Simulation summary

compound, space group, system, measured, theory, remark, result
CdS, R3m, "neutral O interstitial, 40-atom cell", undoped CdS (P63mc): band gap 2.58 eV (at 1.3 K), DFT (PBEsol), -, calculated widest band gap in the vicinity of the Fermi level 0.559 eV; calculated HOMO-LUMO gap 0.559 eV
tetragonal Mg3BN3, No. 123, -, -, SCAN0, -, calculated widest band gap in the vicinity of the Fermi level 2.076 eV; calculated HOMO-LUMO gap 2.076 eV
monoclinic Li5NbO5, No. 15, "V_Nb× defect, 44-atom cell", -, r2SCAN+D3(BJ), doubtful, calculated widest band gap in the vicinity of the Fermi level 2.009 eV
trigonal Hf3Sn2S7Se3, No. 156, -, -, HSE06+D3(BJ), -, calculated widest band gap in the vicinity of the Fermi level 1.136 eV; calculated HOMO-LUMO gap 1.136 eV
orthorhombic Ge7C, No. 44, -, -, r2SCAN0, -, calculated widest band gap in the vicinity of the Fermi level 0.579 eV; calculated HOMO-LUMO gap 0.579 eV
triclinic MgPb3S3Se, No. 1, "V_Pb× defect (site 1 of 3), 32-atom cell", -, AM05, -, calculated widest band gap in the vicinity of the Fermi level 1.057 eV; calculated HOMO-LUMO gap 0.000 eV
monoclinic CaV2O5, No. 11, "Li_Ca defect, 1 in 4", -, PBE0-1/3, doubtful, calculated widest band gap in the vicinity of the Fermi level 3.235 eV; net magnetic moment of the simulation cell (spin only) 0.000 Bohr magnetons; maximum site-projected spin moment 1.011 Bohr magnetons
monoclinic ScO2, No. 12, -, -, evGW@r2SCAN, -, calculated widest band gap in the vicinity of the Fermi level 6.370 eV; calculated HOMO-LUMO gap 6.370 eV
tetragonal Nb2Rh2InSb, No. 122, "Rh_Sb× defect, 24-atom cell", -, MN12-SX, -, calculated widest band gap in the vicinity of the Fermi level 0.336 eV; calculated HOMO-LUMO gap 0.336 eV
Ni2Mn3O8, C2/m, "Sb substituting for Ni, 1 in 8", -, HSE06 hybrid DFT, doubtful, calculated widest band gap in the vicinity of the Fermi level 1.142 eV
monoclinic LiAs, No. 14, "H_i× defect, 32-atom cell", -, HSE06 hybrid DFT, -, calculated widest band gap in the vicinity of the Fermi level 0.676 eV; calculated HOMO-LUMO gap 0.000 eV
wolframite-type ZnWO4, -, "Sb_Zn defect, 1 in 4", -, HISS, doubtful, calculated widest band gap in the vicinity of the Fermi level 1.773 eV